crystal	space group	system	theory	remark	result	experimental value
RhBaRbF₆	F-43m	Cl substituting for F, doped with 4.17% chlorine	hybrid DFT (HSE06)	-	calculated largest spacing between adjacent energy levels near the Fermi level 4.317 eV; calculated E_LUMO − E_HOMO 4.317 eV	-
In₃AsSSe₂	Pmn2₁	Ge substituting for As, 1/4 substitution	DFT (r2SCAN)	doubtful	calculated largest spacing between adjacent energy levels near the Fermi level 0.207 eV	-
triclinic bismuth tantalate	-	Zr substituting for Bi (site 2 of 2), 1/4 substitution	r2SCAN+D3(BJ)-ATM	-	calculated largest spacing between adjacent energy levels near the Fermi level 3.541 eV; calculated E_LUMO − E_HOMO 0.000 eV	undoped BiTaO4 (P-1): band gap 2.77 eV (powder, UV-visible diffuse reflectance)
Li₂CsSb	Pmmn	neutral Li vacancy, 32 atoms/cell	hybrid DFT (HSE06)	-	calculated largest spacing between adjacent energy levels near the Fermi level 1.325 eV; calculated E_LUMO − E_HOMO 0.000 eV	-
CrFCl₂	Immm	Br substituting for Cl, 1/16 substitution	rVV10	-	calculated largest spacing between adjacent energy levels near the Fermi level 1.356 eV; calculated E_LUMO − E_HOMO 1.356 eV	-
PtZrSe₄	C2/m	neutral Pt self-interstitial, 36 atoms/cell	PBEsol0	-	calculated largest spacing between adjacent energy levels near the Fermi level 0.420 eV; calculated E_LUMO − E_HOMO 0.420 eV	-
CsPS₃	Immm	Sb substituting for S (5-fold site), 1/18 substitution	DFT (r2SCAN)	-	calculated largest spacing between adjacent energy levels near the Fermi level 0.547 eV; calculated E_LUMO − E_HOMO 0.547 eV	-
tetragonal lead titanate	-	Ce substituting for Ti, doped with 25% cerium	hybrid DFT (HSE06)	-	calculated largest spacing between adjacent energy levels near the Fermi level 2.778 eV; calculated E_LUMO − E_HOMO 2.778 eV	-
CoBaSe₂O₈	R-3	-	hybrid DFT (HSE06)	-	calculated largest spacing between adjacent energy levels near the Fermi level 4.106 eV; calculated E_LUMO − E_HOMO 4.106 eV; highest spin magnetic moment among all atomic sites 2.719 μ_B	-
Cs2CaSe2	C2/c	-	hybrid DFT (HSE06)	-	calculated largest spacing between adjacent energy levels near the Fermi level 3.046 eV; calculated E_LUMO − E_HOMO 3.046 eV	-
NaBiHf2O6	R3	neutral Na-on-Hf antisite (site 2 of 2), 40-atom cell	HISS	-	calculated largest spacing between adjacent energy levels near the Fermi level 2.422 eV; calculated E_LUMO − E_HOMO 1.617 eV; net spin magnetic moment per cell 1 μ_B; highest spin magnetic moment among all atomic sites 0.238 μ_B	-
Bi3InSb2Te9	-	neutral Te vacancy (site 7 of 9) in a sheet, 30-atom cell	HISS	-	calculated largest spacing between adjacent energy levels near the Fermi level 0.797 eV; calculated E_LUMO − E_HOMO 0.797 eV	-
GaIn₂P₂As	I-4m2	Mg substituting for Ga, 1/5 substitution	r2SCAN+D3(BJ)-ATM	-	calculated largest spacing between adjacent energy levels near the Fermi level 1.113 eV; calculated E_LUMO − E_HOMO 0.000 eV	-
chalcopyrite-type zinc germanium phosphide	-	Se substituting for P, 1/16 substitution	DFT (r2SCAN)	-	calculated largest spacing between adjacent energy levels near the Fermi level 0.943 eV; calculated E_LUMO − E_HOMO 0.000 eV	undoped ZnGeP2 (chalcopyrite, I-42d): band gap 2.2 eV (0 K, direct)
Al₂Bi₂BaO₇	R32	Sn substituting for Bi, 1/8 substitution	DFT-PBEsol	-	calculated largest spacing between adjacent energy levels near the Fermi level 2.001 eV; calculated E_LUMO − E_HOMO 0.669 eV	-
AuBa₂Sb	Fm-3m	neutral Sb vacancy, 32 atoms/cell	CAM-B3LYP	doubtful	calculated largest spacing between adjacent energy levels near the Fermi level 1.853 eV; calculated E_LUMO − E_HOMO 1.853 eV; net spin magnetic moment per cell 1 μ_B	-
SrPtPoO6	P312	neutral O vacancy, 27-atom cell	DFT (r2SCAN)	-	calculated largest spacing between adjacent energy levels near the Fermi level 1.150 eV; calculated E_LUMO − E_HOMO 0.763 eV	-
Al₃GaAs₂Sb₂	P-4m2	Zn substituting for Ga, 1/4 substitution	hybrid DFT (HSE06)	-	calculated largest spacing between adjacent energy levels near the Fermi level 1.346 eV; calculated E_LUMO − E_HOMO 0.000 eV	-
Ag2CdZn3Ga2S8	P1	Cl substituting for S (site 2 of 8), 1 in 16	DD-PBE0	-	calculated largest spacing between adjacent energy levels near the Fermi level 1.456 eV; calculated E_LUMO − E_HOMO 0.638 eV; net spin magnetic moment per cell 1 μ_B; highest spin magnetic moment among all atomic sites 0.250 μ_B	-
rorisite (CaFCl)	-	-	HISS	-	calculated largest spacing between adjacent energy levels near the Fermi level 8.080 eV; calculated E_LUMO − E_HOMO 8.080 eV	-
GaHg₂CuTe₄	I-4	neutral Te vacancy, 32 atoms/cell	hybrid DFT (HSE06)	-	calculated largest spacing between adjacent energy levels near the Fermi level 0.877 eV; calculated E_LUMO − E_HOMO 0.877 eV	-
AlGa₂InAs₄	I-42m	neutral Al vacancy, 32 atoms/cell	hybrid DFT (HSE06)	-	calculated largest spacing between adjacent energy levels near the Fermi level 0.778 eV; calculated E_LUMO − E_HOMO 0.000 eV	-
V₂FeAg₂KO₈	P-3	neutral K on the Ag site, 42 atoms/cell	hybrid DFT (HSE06)	not the ground state	calculated largest spacing between adjacent energy levels near the Fermi level 3.146 eV; calculated E_LUMO − E_HOMO 3.146 eV; net spin magnetic moment per cell 15 μ_B; highest spin magnetic moment among all atomic sites 4.178 μ_B	-
AlGa₅As₅Sb	Pm	neutral F in an interstitial position, 24 atoms/cell	hybrid DFT (HSE06)	-	calculated largest spacing between adjacent energy levels near the Fermi level 0.804 eV; calculated E_LUMO − E_HOMO 0.000 eV	-
LiNbCoAl	F-43m	-	vdW-DF-cx	-	calculated largest spacing between adjacent energy levels near the Fermi level 0.480 eV; calculated E_LUMO − E_HOMO 0.480 eV	-
Rb₂Cs₂OBr₂	I4/mmm	neutral Cu in an interstitial position, 35 atoms/cell	hybrid DFT (HSE06)	-	calculated largest spacing between adjacent energy levels near the Fermi level 2.015 eV; calculated E_LUMO − E_HOMO 0.000 eV	-
molybdenum dinitride	P-6m2	-	hybrid DFT (HSE06)	-	calculated largest spacing between adjacent energy levels near the Fermi level 1.260 eV; calculated E_LUMO − E_HOMO 1.260 eV	-
lithium niobate-type magnesium titanate	-	-	r2SCANh	-	calculated largest spacing between adjacent energy levels near the Fermi level 4.803 eV; calculated E_LUMO − E_HOMO 4.803 eV	MgTiO3 (geikielite, R-3): band gap 3.7 eV
juangodoyite CuNa₂C₂O₆	P2₁/c	Mg substituting for Na, 1/8 substitution	HSE12s	doubtful	calculated largest spacing between adjacent energy levels near the Fermi level 1.391 eV	-
ullmannite-type IrSbSe	-	-	evGW0@r2SCAN	-	calculated largest spacing between adjacent energy levels near the Fermi level 1.470 eV; calculated E_LUMO − E_HOMO 1.470 eV	-
zinc tantalate	P4₂/mnm	-	DD-r2SCANH	-	calculated largest spacing between adjacent energy levels near the Fermi level 5.058 eV; calculated E_LUMO − E_HOMO 5.058 eV	ZnTa2O6 (Pbcn): band gap 4.36 eV
Ge₅S₂Se₂Te	R3m	neutral Se on the S site (site 1 of 2), 40 atoms/cell	hybrid DFT (HSE06)	-	calculated largest spacing between adjacent energy levels near the Fermi level 0.455 eV; calculated E_LUMO − E_HOMO 0.455 eV	-